First-principles data

At the r²SCAN+rVV10 level, N$_3$SrZr$_2$ (P$\bar{3}$m1) shows a net moment of 0.00 μB/atom.

According to r²SCAN+rVV10, Ba$_2$GeP (Pnma) has a spin polarisation of the current, negative for the minority spin of 0.0 %, a root-mean-square Fermi velocity of 3.17 10⁵ m/s, a lowest plasma frequency of any direction of 0.55 eV, a resistivity times mean free path of 58.4 10⁻¹⁶ Ω m², a resistivity times mean free path, along the best axis of 28.3 10⁻¹⁶ Ω m² and a resistivity times mean free path, along the worst axis of 432.5 10⁻¹⁶ Ω m².

According to r²SCAN+rVV10, AcSnBr (P4/nmm) has an energy of formation of -1.44 eV/atom.

According to r²SCAN, of the electrons alone, at long wavelengths, F$_2$Nb$_2$O$_6$Zr (Cmm2) has a refractive index of 1.969 and a birefringence of 0.214.

At the r²SCAN, for one domain at 0 K level, F$_6$K$_3$Tb (R3) shows a size of the longitudinal piezoelectric coefficient d along c of 12.6 pC/N.

In experiments on NaMgBO3 (C2/c), the volume is 10.02 Å³/atom (295 K, diffraction). At the r2SCAN level, NaMgBO3 (P213) shows a volume of 11.3 Å³/atom.

According to HSE06, K$_3$NbS$_4$ (I$\bar{4}$3m) has a calculated band gap of 3.12 eV.

At the r2SCAN level, FeGeSe$_2$ (Pmn2$_1$) shows an energy of formation of -0.27 eV/atom.

According to PBEsol, AsGeH (R3m) has an energy of formation of 0.10 eV/atom.

According to a learned potential, harmonic, on a structure that the potential relaxed and DFT didn't, PPdS$_4$Tl (P4$_2$/mcm) (element: Tl) has a lowest optical phonon at Γ (negative if imaginary) by a learned potential of 25 cm⁻¹, a highest phonon at Γ without the LO shift by a learned potential of 622 cm⁻¹, a lowest phonon among the waves that double the cell (negative if imaginary) by a learned potential of -11 cm⁻¹ and a top of the phonon spectrum by a learned potential of 625 cm⁻¹.

According to r²SCAN with spin-orbit coupling, SeSiTh (I4/mmm) has a band gap by r2SCAN with spin-orbit coupling of 0.00 eV and a topological band gap by r2SCAN of 0.00 eV.

According to r2SCAN, AlLiPbS$_4$ (I$\bar{4}$) has an energy of formation of -0.85 eV/atom.